Simulation summary

According to r2SCAN+rVV10, tetragonal magnesium hydride has a volume of 10.0 Å³ per atom. Experimentally, it has a volume of 10.27 Å³/atom (diffraction).
At the B3LYP level, HgF2 (Fm-3m) shows a volume of 14.8 Å³ per atom. In experiments on it, the volume is 14.17 Å³/atom (diffraction).
According to revPBE, L21 InZrPd2 has a volume of 18.5 Å³ per atom.
At the LDA level, Ir2Ho (#227) shows a volume of 17.0 Å³ per atom. When it is measured, the volume is 17.60 Å³/atom (diffraction).
According to rev-vdW-DF2, VCu2RbS4 (#40) has a volume of 22.4 Å³ per atom. Experimentally, it has a volume of 22.71 Å³/atom (293 K, diffraction).
At the optB86b-vdW level, Sn2RbBr5 (#140) shows a volume of 31.5 Å³ per atom.
At the r2SCAN+rVV10 level, InCl3 (indium(III) chloride) (#12) shows a volume of 26.3 Å³ per atom.
At the PBE0 level, CdEuGeSe4 (#40) shows a volume of 28.1 Å³ per atom.
According to r2SCAN0, Th2S3 (thorium sesquisulfide) (#62) has a volume of 23.4 Å³ per atom. As measured, Th2S3 (Pnma) has a volume of 23.61 Å³/atom (diffraction).
According to PBE0, rhombohedral boron carbide has a volume of 7.3 Å³ per atom.
According to revPBE+D3, PbCsI2Br (#62) has a volume of 45.5 Å³ per atom. When PbCsI2Br (P21/m) is measured, the volume is 48.16 Å³/atom (295 K, diffraction).
According to PBEsol, Nb2CuTl3Se12 (#14) has a volume of 25.8 Å³ per atom. Experiment gives it a volume of 26.09 Å³/atom (175 K, diffraction).
According to r2SCAN+rVV10, Ti3Nd2BaO10 (#11) (remark: it relaxed far from the starting structure) has a volume of 13.0 Å³ per atom. In experiments on it, the volume is 12.99 Å³/atom (diffraction).
At the AM05 level, CsB3O5 (cesium triborate) (#19) shows a volume of 14.2 Å³ per atom. As measured, it has a volume of 13.49 Å³/atom (diffraction).
According to RPBE, cubic cesium tin chloride has a volume of 38.1 Å³ per atom. Measurements on it find a volume of 33.35 Å³/atom (diffraction).
At the PBE level, Rb3Sb2Br9 (#164) shows a volume of 39.2 Å³ per atom. Experiment gives Rb3Sb2Br9 (P-3m1) a volume of 37.89 Å³/atom (diffraction).
According to vdW-DF2, alpha-hafnium has a volume of 23.5 Å³ per atom. As measured, it has a volume of 22.38 Å³/atom (diffraction).
At the vdW-DF2 level, sodium beta-alumina (NaAl11O17) shows a volume of 11.2 Å³ per atom. Experiment gives it a volume of 10.53 Å³/atom (diffraction).
According to HSE06, Li2MoO6Te (#14) has a volume of 12.3 Å³ per atom. Experiment gives Li2MoO6Te (P21/c) a volume of 12.17 Å³/atom (293 K, diffraction).
At the r2SCAN0 level, PbVO5SeF (#61) shows a volume of 14.3 Å³ per atom. Experimentally, it has a volume of 14.46 Å³/atom (293 K, diffraction).
According to HSE06+D3, Mn3Sn (P63/mmc) (remark: D3 may have made this false) has a volume of 17.4 Å³ per atom. In experiments on Mn3Sn (P63/mmc), the volume is 15.77 Å³/atom (diffraction).
At the RPBE level, Tl2CdSnSe4 (I-42m) shows a volume of 32.5 Å³ per atom.
At the r2SCANh level, WB4 (P63/mmc) shows a volume of 8.2 Å³ per atom.
At the HSE06+D3 level, α-lanthanum sulfide shows a volume of 23.9 Å³ per atom. Experiment gives La2S3 (Pnma) a volume of 25.78 Å³/atom (diffraction).
At the r2SCAN+D4 level, Li3NiCoMnO6 (C2) shows a volume of 8.2 Å³ per atom.
According to optB86b-vdW, rhombohedral nickel subsulfide has a volume of 13.2 Å³ per atom. In the lab, it shows a volume of 13.50 Å³/atom (diffraction).
At the revPBE level, AuRbI3 (#12) (remark: it relaxed far from the starting structure) shows a volume of 54.5 Å³ per atom. In the lab, it shows a volume of 40.85 Å³/atom (295 K, diffraction).
According to HSEsol, BaHgS2 (Pmc21) has a volume of 27.3 Å³ per atom. Experimentally, it has a volume of 27.86 Å³/atom (296 K, diffraction).
At the rev-vdW-DF2 level, C16 NiZr2 (#140) shows a volume of 18.0 Å³ per atom. As measured, it has a volume of 18.32 Å³/atom (diffraction).
According to r2SCANh, TlAgTe2 (I-4m2) has a volume of 29.7 Å³ per atom. In experiments on it, the volume is 29.23 Å³/atom (diffraction).
At the PBE level, CaPtO3 (Cmcm) shows a volume of 11.8 Å³ per atom. Experiment gives CaPtO3 (Cmcm) a volume of 11.40 Å³/atom (diffraction).
At the rVV10 level, α-germanium telluride shows a volume of 29.4 Å³ per atom. When GeTe (Fm-3m) is measured, the volume is 27.27 Å³/atom (diffraction).